DFT results

SCAN0 gives Ga₂SiSe in I4̄2d a calculated band gap of 2.58 eV.
B3LYP predicts that C6H8Cl2N2Pd in P2/c (-1% biaxial strain in the (010) plane) has a calculated band gap of 3.19 eV.
HSE06 hybrid DFT gives orthorhombic FeSi₂ a calculated band gap of 1.66 eV. Measurements on it find a band gap of 0.85 eV (orthorhombic β, 298 K, direct).
AM05 predicts that Hf₂CrZn in P4/mmm has a calculated band gap of 0.00 eV.
r2SCANh predicts that MgZrSe₂ in P6₃/mmc has a calculated band gap of 0.86 eV.
v2-sregTM gives CoCuAl₃ in I4mm (using the RuCuAl₃ cell parameters) a calculated band gap of 0.00 eV.
DFT (PBEsol) gives MnFe2Ni8 in C2/m (+2.4% uniaxial strain along [100]) a calculated band gap of 0.00 eV.
evGW0@r2SCAN predicts that Mg2GaVO6 in R3 (on the lattice of Mg2InVO6) has a calculated band gap of 4.48 eV.
r2SCAN meta-GGA gives BaCu₂InSe₃S in Cm (-1.5% [010] uniaxial strain) a calculated band gap of 0.00 eV.
HSE06+D3 gives C₃₀H₁₈ in C2/c (pressure: 8 GPa) a calculated band gap of 1.30 eV.
DD-RSH-CAM predicts that Cs₂AgBr₇ in I4/mmm (using the Rb₂AgBr₇ cell parameters) has a calculated band gap of 1.46 eV.
HSE03 gives Ti₄W₅ in P3̄m1 (biaxially strained by +2% in the (101̄0) plane) a calculated band gap of 0.00 eV.
HSE12 gives Na4AlGa3O8 in P1 a calculated band gap of 5.42 eV.
WC predicts that Pb₂CSn in Ama2 (biaxially strained by +0.5% in the (001) plane) has a calculated band gap of 0.00 eV.
GLLB-SC gives orthorhombic perovskite SrZrO₃ in Pnma (biaxially strained by +1% in the (100) plane) a calculated band gap of 6.80 eV.
HSE06 hybrid DFT predicts that TbPdAl₅ in P4/mmm has a calculated band gap of 0.00 eV.
HSE06 hybrid DFT gives AgSnGaF₆ in P3 (under biaxial strain of +1.5% in the (0001) plane, other dimensions fixed) a calculated band gap of 5.04 eV.
r2SCAN meta-GGA gives Ti5Cr3 in P4/mmm (on the lattice of V5Cr3) a calculated band gap of 0.00 eV.
M11 gives Ba₂Ge₂AsP₃ in C2 (+1.6% [001] uniaxial strain, lateral dimensions fixed) a calculated band gap of 4.63 eV.
rev-vdW-DF2 predicts that ZrWS₄ in P2/m has a calculated band gap of 0.00 eV.
DD-r2SCANH gives ScCuV₂O₇ in C2 a calculated band gap of 2.27 eV.
r2SCAN meta-GGA gives Ta4Rh in I4/m (-3% biaxial strain in the (001) plane) a calculated band gap of 0.00 eV.
GW (G₀W₀@PBEsol) gives chalcopyrite AgAlS₂ in I4̄2d (strained +1.5% in shear between [110] and [001]) a calculated band gap of 3.01 eV. Experiment gives unstrained AgAlS2 (I-42d) a band gap of 3.13 eV (single crystal, room-temperature gap).
SCAN+rVV10 gives BaSr₂Lu₂O₆ in I4/mmm a calculated band gap of 2.69 eV.